Simulation summary

Y2Zn3Sn [P3m1, #156]
functional: PBEsol
resistivity at 300 K: 24.2 μΩ cm

SrScHO2 [P4/mmm, #123]
functional: r2SCAN
net moment: 0.00 μB per atom

K2ZnTiSe4 [I-4, #82]
functional: r²SCAN+rVV10
energy of formation: -1.22 eV per atom

CaSi2H4I2 [P3m1]
functional: r2SCAN
remark: or more
electron mass in the heaviest direction: 50 mₑ
hole mass in the heaviest direction: 50 mₑ

Ag2SeO3 [P31m, #157]
functional: r2SCAN
mean electron mass: 0.65 electron masses

CsBe4(BO3)3 [Pnma]
functional: r2SCAN
remark: without LO-TO splitting
top optical phonon: 1495 cm⁻¹

KCl3 [Pbca, #61]
functional: r²SCAN+rVV10
net moment: 0.00 μB per atom

ScCo3B2 [P6/mmm, #191], NM calculation
functional: r2SCAN
volume: 10.0 Å³ per atom
experiment: ScCo3B2 (P6/mmm): volume 10.23 Å³/atom (diffraction)